Formula, Space group, System, Functional, Result, expt.
Hf₂TiS₃Se₃, "P3m1, trigonal", "As_S (site 3 of 3), on 1 of 12 sublattice sites", PBE+D3(BJ), a-axis lattice constant 3.597 Å; cell parameter along the c axis 17.45 Å; average distance from the dopant site to its 3 nearest neighbors 2.534 Å; change in cell volume per atom -0.263 %, -
Li₃AgCl₄, "Pm-3m, cubic", -, PW91, "E_mix (ref. LiCl and AgCl, both Fm-3m) 30.16 meV/atom", -
TiGeSb, "P4/nmm, tetragonal", -, DFT-PBEsol, a-axis lattice constant 3.675 Å; cell parameter along the c axis 8.146 Å; density 7.311 g/cm³; average nearest-neighbour interatomic distance 2.718 Å; minimum interatomic distance 2.599 Å, "a = 3.702, c = 8.214 Å (single crystal, 295 K, single-crystal X-ray diffraction)"
Ti₂NbN₃, "Immm, orthorhombic", "(010) face, 6.5 Å thin film", DFT-PBE, density of states N(E) averaged over approximately EF ± 0.2 eV 0.411 states/eV per atom, -
face-centered cubic nickel, -, -, DFT-PBEsol, cell volume per atom 10.4 Å³ per atom, volume 10.94 Å³/atom (diffraction)
CuAlTi₂O₆, "R3, rhombohedral", "neutral V_Cu, supercell of 40 atoms", DFT-PBEsol, mean outward NN displacement Δr around the defect 0.069 Å; max. displacement of host atoms 0.082 Å, -
YNi₂Si₂, "I4/mmm, tetragonal", "(100) face, 7.9 Å thin film", DFT-PBEsol, density of states N(E) averaged over approximately EF ± 0.2 eV 0.648 states/eV per atom, -
CSi₇, "R3m, rhombohedral", "Al_C, on 1 of 4 sublattice sites", DFT-PBEsol, ΔE_sub -1.18 eV, -